Simulation summary

## monoclinic CuFe2S3 (space group Cc, #9)
DFT-r2SCAN results
magnetic moment: 0.0 Bohr magnetons per atom

## triclinic PCl3 (space group P-1, #2)
DD-RSH-CAM results
calculated electronic band gap: 6.8 eV

## NaCrSe2 (space group Fd-3m)
DFT-r2SCAN results
highest magnetic moment on any atom: 3.02 μB
net magnetization: 0.43 T
E(lowest non-FM order) − E(FM): 27 meV per magnetic atom
experiment: NaCrSe2 (R-3m): ordered moment 2.3 μB (for Cr, neutron diffraction), saturation moment per atom 0.75 μB (single crystal, in a saturating field, 2 K, SQUID magnetometry)

## orthorhombic EuGaO3 (space group Pnma, #62)
the free ion's multiplets results
effective magnetic moment of the free f ion at 300 K: 3.1 μB

## hexagonal TlF (space group P6_3/mmc, #194)
DFT-PBE results
average volume per atom: 23 Å³/atom
experiment: TlF (Pma2): volume 20.52 Å³/atom (diffraction)

## rhombohedral Mg3TeO6 (space group R-3, #148)
r2SCAN+rVV10 results
formation energy per atom: -2.4 eV atom⁻¹

## orthorhombic PdI5Cl (space group Ima2, #46)
DFT-PBE results
calculated minimum direct band gap: 1.22 eV

## cubic GdPdAuIn (space group F-43m, #216)
DFT-r2SCAN results
average volume per atom: 21 Å³/atom

## trigonal LiEu3N2 (space group P-3m1, #164)
r2SCAN+U results
ΔE(2+ → 3+): -0.01 eV per ion
volumetric shrinkage −ΔV/V on valence change from 2+ to 3+: 12.9 %

## trigonal NaU2Cl6 (space group P-3, #147)
r2SCAN+rVV10 results
remark: the magnetic order is undecided
highest magnetic moment on any atom: 3.09 μB
net magnetization: 0.38 T
absolute value of the spin polarization at E_F: 100 %
E(lowest non-FM order) − E(FM): 2 meV per magnetic atom

## tetragonal K2NpO4 (space group I4/mmm, #139)
DFT-PBE results
highest magnetic moment on any atom: 0.91 μB
net magnetization: 0.00 T
E(lowest non-FM order) − E(FM): -6 meV per magnetic atom

## monoclinic (H3O)Cl5 (space group Cm, #8)
PBE+D3 results
density: 1.79 g cm⁻³

## KGeH3 (space group P21/m)
DFT-r2SCAN results
average volume per atom: 17 Å³/atom

## double perovskite K2NaAlH6
DFT-PBE results
compression modulus: 27 GPa

## KAuS2 (space group P4/mbm)
DFT-r2SCAN results
compression modulus: 29 GPa

## SrFe2O4 (space group Cm)
DFT-r2SCAN results
formation energy per atom: -2.1 eV atom⁻¹

## monoclinic Ba2Ta4O11 (space group Pm, #6)
DFT-PBE results
magnetic moment: 0.0 Bohr magnetons per atom

## trigonal CrAg6Ge6 (space group P-3m1, #164)
DFT-PBE results
density: 7.86 g cm⁻³
E_compound − E_competing phases: 214 meV per atom
energy of cohesion: 3.00 eV atom⁻¹
density of states at the Fermi level: 0.41 per eV per atom

## tetragonal MgPt (space group P4/mmm, #123)
DFT-r2SCAN results
elastic shear modulus: 67 GPa
Young's modulus: 172 GPa

## orthorhombic NaH2P3O6F6 (space group Pbcn, #60)
r2SCAN+rVV10 results
density: 2.27 g cm⁻³
energy of cohesion: 4.55 eV atom⁻¹

## trigonal Li4BeTeI4 (space group P3m1, #156)
DFT-HSE06 results
calculated electronic band gap: 3.6 eV

## monoclinic YTiTaO6 (space group Pc, #7)
DFT-r2SCAN results
average volume per atom: 12 Å³/atom

## trigonal MnFe2O6 (space group P312, #149)
DFT-r2SCAN results
average volume per atom: 9 Å³/atom

## monoclinic La3Cu3As4 (space group C2/m, #12)
DFT-r2SCAN results
density: 6.76 g cm⁻³
E_compound − E_competing phases: 44 meV per atom
energy of cohesion: 4.59 eV atom⁻¹
density of states at the Fermi level: 0.06 per eV per atom